{"compound": "tetragonal ZrO₂", "system": "ε_[100] = +3%, uniaxial", "method": "DFT-PBEsol", "remark": "without LO-TO splitting", "maximum zone-center phonon frequency (no LO-TO splitting) [cm-1]": 638, "expt.": "unstrained ZrO2 (tetragonal, P42/nmc): highest zone-centre phonon = 648 cm⁻¹ (powder, Raman spectroscopy)"}
{"compound": "tetragonal Rh-Pd-Zn-Ga compound RhPdZnGa", "space_group": "P4mm", "method": "DFT-PBEsol", "remark": "without LO-TO splitting", "maximum zone-center phonon frequency (no LO-TO splitting) [cm-1]": 221}
{"compound": "Y2ZnGe3", "space_group": "P-6m2", "method": "PET-OMAD-S (machine-learned potential)", "remark": "without LO-TO splitting", "maximum zone-center phonon frequency (no LO-TO splitting) [cm-1]": 258}
{"compound": "rhombohedral cadmium mercury zinc sulfide (CdHgZn₂S₄)", "space_group": "R3m", "method": "DFT-HSE06", "remark": "without LO-TO splitting", "maximum zone-center phonon frequency (no LO-TO splitting) [cm-1]": 335}
{"compound": "monoclinic cobalt aluminum silicide (CoAlSi)", "space_group": "P2₁/m", "method": "DFT (LDA)", "remark": "without LO-TO splitting", "maximum zone-center phonon frequency (no LO-TO splitting) [cm-1]": 465}
{"compound": "rhombohedral Sn₂Si₂Ge", "space_group": "R3m", "method": "DFT-PBEsol", "remark": "without LO-TO splitting", "maximum zone-center phonon frequency (no LO-TO splitting) [cm-1]": 394}
{"compound": "orthorhombic hafnium zirconium oxide (HfZr₂O)", "space_group": "Cmmm", "system": "cell parameters taken from HfTi₂O", "method": "DFT-r2SCAN", "remark": "without LO-TO splitting", "maximum zone-center phonon frequency (no LO-TO splitting) [cm-1]": 649}
{"compound": "rhombohedral Zn₅SSe₃Te", "space_group": "R3m", "method": "DFT-PBEsol", "remark": "without LO-TO splitting", "maximum zone-center phonon frequency (no LO-TO splitting) [cm-1]": 317}
{"compound": "trigonal calcium cadmium zinc telluride (Ca₂CdZn₃Te₆)", "space_group": "P3m1", "method": "DFT (LDA)", "remark": "without LO-TO splitting", "maximum zone-center phonon frequency (no LO-TO splitting) [cm-1]": 252}
{"compound": "SrMoF6", "space_group": "P312", "system": "+1.6% biaxial strain in the (11-20) plane", "method": "DFT-PBEsol", "remark": "without LO-TO splitting", "maximum zone-center phonon frequency (no LO-TO splitting) [cm-1]": 605}
{"compound": "rhombohedral Mg₂AsSbO₆", "space_group": "R3̄", "method": "SevenNet-l3i5 (machine-learned potential)", "remark": "without LO-TO splitting", "maximum zone-center phonon frequency (no LO-TO splitting) [cm-1]": 625}
{"compound": "tetragonal Ag-Li compound Ag₉Li", "space_group": "P4/mmm", "method": "DFT-PBEsol", "remark": "without LO-TO splitting", "maximum zone-center phonon frequency (no LO-TO splitting) [cm-1]": 352}
{"compound": "Ge2SSe3", "space_group": "Cm", "system": "-2.4% biaxial strain in the (001) plane", "method": "rVV10", "remark": "without LO-TO splitting", "maximum zone-center phonon frequency (no LO-TO splitting) [cm-1]": 381}
{"compound": "NaLiIn2Se4", "space_group": "I-4", "method": "PET-OMAD-S+D3(BJ) (machine-learned potential)", "remark": "without LO-TO splitting", "maximum zone-center phonon frequency (no LO-TO splitting) [cm-1]": 335}
{"compound": "tetragonal Pb₄SeTe₃", "space_group": "P4/mmm", "method": "HISS", "remark": "without LO-TO splitting", "maximum zone-center phonon frequency (no LO-TO splitting) [cm-1]": 119}
{"compound": "rhombohedral yttrium scandium oxide (YSc₃O₆)", "space_group": "R3̄", "method": "DFT-r2SCAN", "remark": "without LO-TO splitting", "maximum zone-center phonon frequency (no LO-TO splitting) [cm-1]": 638}
{"compound": "Be2SnGeAs4", "space_group": "I-4", "system": "-1% biaxial strain in the (001) plane", "method": "DFT-HSE06", "remark": "without LO-TO splitting", "maximum zone-center phonon frequency (no LO-TO splitting) [cm-1]": 564}
{"compound": "tetragonal Nb-Rh compound NbRh", "space_group": "P4/mmm", "system": "+1.6% (100) biaxial strain", "method": "BEEF-vdW", "remark": "without LO-TO splitting", "maximum zone-center phonon frequency (no LO-TO splitting) [cm-1]": 202}
{"compound": "hexagonal Sc₂SbP", "space_group": "P6₃/mmc", "method": "DFT-PBEsol", "remark": "without LO-TO splitting", "maximum zone-center phonon frequency (no LO-TO splitting) [cm-1]": 316}
{"compound": "cubic FeSrO₃", "system": "ε_[001] = +1.5%, uniaxial", "method": "DFT-r2SCAN", "remark": "without LO-TO splitting", "maximum zone-center phonon frequency (no LO-TO splitting) [cm-1]": 540, "expt.": "unstrained FeSrO3 (cubic perovskite, Pm-3m): highest zone-centre phonon = 559 cm⁻¹ (300 K, far-infrared ellipsometry)"}
{"compound": "trigonal Sb₃GaP₄", "space_group": "P3m1", "method": "DFT-r2SCAN", "remark": "without LO-TO splitting", "maximum zone-center phonon frequency (no LO-TO splitting) [cm-1]": 420}
{"compound": "monoclinic zirconium vanadium chromium germanide (Zr₄V₃CrGe₄)", "space_group": "C2/m", "system": "at 5 GPa", "method": "DFT-r2SCAN", "remark": "without LO-TO splitting", "maximum zone-center phonon frequency (no LO-TO splitting) [cm-1]": 324}
{"compound": "Au2Ag8InSb", "space_group": "C2/m", "system": "at 5 GPa", "method": "DFT-r2SCAN", "remark": "without LO-TO splitting", "maximum zone-center phonon frequency (no LO-TO splitting) [cm-1]": 172}
{"compound": "tetragonal magnesium silver vanadium oxide (MgAgVO₄)", "space_group": "I4̄", "method": "PET-OMat-S (machine-learned potential)", "remark": "without LO-TO splitting", "maximum zone-center phonon frequency (no LO-TO splitting) [cm-1]": 816}
{"compound": "tetragonal barium iridium nickel arsenide (BaIrNiAs₂)", "space_group": "I4̄m2", "method": "DFT-HSE06", "remark": "without LO-TO splitting", "maximum zone-center phonon frequency (no LO-TO splitting) [cm-1]": 250}
{"compound": "tetragonal zirconium niobium copper silicide (ZrNbCu₂Si₄)", "space_group": "P4mm", "method": "DFT-PBEsol", "remark": "without LO-TO splitting", "maximum zone-center phonon frequency (no LO-TO splitting) [cm-1]": 381}
{"compound": "trigonal cadmium zinc selenide (CdZn₂Se₃)", "space_group": "P3m1", "system": "at 1.5 GPa", "method": "PET-OMat-S (machine-learned potential)", "remark": "without LO-TO splitting", "maximum zone-center phonon frequency (no LO-TO splitting) [cm-1]": 224}
{"compound": "rhombohedral Ag₆TeO₆", "space_group": "R3̄", "method": "SevenNet-0 (machine-learned potential)", "remark": "doubtful: it relaxed to a cell whose proportions differ from the given one's by over 8%; without LO-TO splitting", "maximum zone-center phonon frequency (no LO-TO splitting) [cm-1]": 524}
{"compound": "Mo2Co3Pt", "space_group": "P-6m2", "method": "EAM (force field)", "remark": "without LO-TO splitting", "maximum zone-center phonon frequency (no LO-TO splitting) [cm-1]": 268}
{"compound": "monoclinic K₂SiGeH₆", "space_group": "Pm", "method": "MACE-MPA-0+D3(BJ) (machine-learned potential)", "remark": "without LO-TO splitting", "maximum zone-center phonon frequency (no LO-TO splitting) [cm-1]": 1865}
{"compound": "CdI2-type NiO₂", "system": "ε_[11̄00] = +1.5%, uniaxial", "method": "r²SCAN+D3(BJ)", "remark": "without LO-TO splitting", "maximum zone-center phonon frequency (no LO-TO splitting) [cm-1]": 673}
{"compound": "WRuCoNi", "space_group": "Pmmm", "system": "+3% biaxial strain in the (001) plane, other dimensions held", "method": "DFT-PBEsol", "remark": "without LO-TO splitting", "maximum zone-center phonon frequency (no LO-TO splitting) [cm-1]": 239}